DFT results

| formula | symmetry | system | expt. | method | remark | result |
|---|---|---|---|---|---|---|
| C14 TiCr2 | P63/mmc | - | a = 4.942, c = 7.992 Å (powder XRD) | rVV10 | - | a 4.895 Å; cell parameter along the c axis 7.867 Å |
| terbium indate | P6_3cm, #185 | - | volume 14.14 Å³/atom (273 K, diffraction) | vdW-DF3-opt2 | - | average volume per atom 14.2 Å3/atom |
| zircon-type dysprosium vanadate | - | - | volume 13.42 Å³/atom (diffraction) | BEEF-vdW | - | average volume per atom 13.8 Å3/atom |
| BaCuTeF | P4/nmm | on the r2SCAN structure | band gap 2.3 eV | CAM-B3LYP | - | calculated band gap E_g 4.54 eV |
| orthorhombic BaI2 | Pnma | - | volume 42.18 Å³/atom (diffraction) | LDA | - | average volume per atom 38.5 Å3/atom |
| eta-AuSn4 | Ccce | - | AuSn4 (Aea2): volume 24.84 Å³/atom (diffraction) | LAK | - | average volume per atom 28.1 Å3/atom |
| HoAu3 | Pmmn, #59 | - | volume 19.13 Å³/atom (diffraction) | vdW-DF2 | - | average volume per atom 22.5 Å3/atom |
| FeOCl | Pmmn | - | - | optB86b-vdW | - | single-crystal elastic constant C33 33.3 GPa; single-crystal elastic constant C44 12.9 GPa; single-crystal elastic constant C66 46.7 GPa |
| magnesium aluminate spinel | Fd-3m, #227 | - | volume 9.45 Å³/atom (diffraction) | PBEsol, at 300 K with vibrations, on the crystal relaxed again in that | - | average volume per atom 9.6 Å3/atom |
| InPS4 | I-4, #82 | - | a = 5.6 Å (tetragonal) | HSEsol | - | a 5.678 Å; cell parameter along the c axis 8.938 Å |
| CsSnI3 | Pnma | - | volume 43.59 Å³/atom (300 K, diffraction) | HSE06 | it relaxed far from the starting structure | average volume per atom 47.8 Å3/atom |
| LiYbW2O8 | P2/c, #13 | - | - | r2SCAN | - | cohesion energy 6.17 eV atom⁻¹ |
| gadolinium orthoferrite | Pnma, #62 | - | - | revPBE+D3 | - | isotropic modulus of rigidity 72.0 GPa; Young's modulus (isotropic average) 189 GPa; polycrystalline Poisson's ratio ν 0.314; single-crystal elastic constant C11 261 GPa; single-crystal elastic constant C12 136 GPa; single-crystal elastic constant C13 129 GPa |
| dimolybdenum nitride | I4_1/amd, #141 | - | Mo2N (fcc, Fm-3m): Young's modulus 401 GPa (film, nanoindentation) | optB86b-vdW | - | isotropic modulus of rigidity 98.7 GPa; Young's modulus (isotropic average) 268 GPa; polycrystalline Poisson's ratio ν 0.357; single-crystal elastic constant C11 571 GPa; single-crystal elastic constant C12 150 GPa; single-crystal elastic constant C13 243 GPa |
| CsCuZrS3 | Cmcm | on the r2SCAN structure | band gap 1.42 eV (diffuse reflectance) | GLLB-SC | - | calculated band gap E_g 1.79 eV |
| LaAl | Cmcm, #63 | - | - | vdW-DF-cx | - | E_f -0.42 eV atom⁻¹ |
| potassium chromate | Pnma, #62 | - | formation enthalpy -1403.7 kJ/mol (298 K) | MS2 | - | E_f -2.02 eV atom⁻¹ |
| niobium triselenide | P2_1/m, #11 | - | volume 21.24 Å³/atom (diffraction) | LDA | - | average volume per atom 20.4 Å3/atom |
| tetragonal thallium indium diselenide | I4/mcm, #140 | - | C11 42.11 GPa (single crystal, ultrasonic pulse-echo overlap), C12 12.59 GPa (single crystal, ultrasonic pulse-echo overlap), C13 8.93 GPa (single crystal, ultrasonic pulse-echo overlap) | LDA | - | isotropic modulus of rigidity 16.9 GPa; Young's modulus (isotropic average) 43.8 GPa; polycrystalline Poisson's ratio ν 0.294; single-crystal elastic constant C11 53.9 GPa; single-crystal elastic constant C12 21.7 GPa; single-crystal elastic constant C13 22.1 GPa |
| PtHg | P4/mmm, #123 | - | a = 2.971, c = 3.825 Å (diffraction) | OFR2 | - | a 2.983 Å; cell parameter along the c axis 3.888 Å |
| NaInTe2 | I4/mcm | - | a = 8.33, c = 7.27 Å (diffraction) | BLYP | - | a 8.737 Å; cell parameter along the c axis 7.496 Å |
| ruthenium dioxide | Pa-3, #205 | - | RuO2 (phase not stated): band gap 0 eV (metallic, no gap) | HSEsol | - | calculated band gap E_g 0.70 eV |
| wurtz-kesterite Li2ZnSnSe4 | - | r2SCAN-optimized structure | band gap 2.0 eV (monoclinic) | PBEsol-1/2 | - | calculated minimum direct energy gap 2.44 eV |
| rhodochrosite (manganese carbonate) | R-3c, #167 | - | - | LAK | - | calculated band gap E_g 3.76 eV |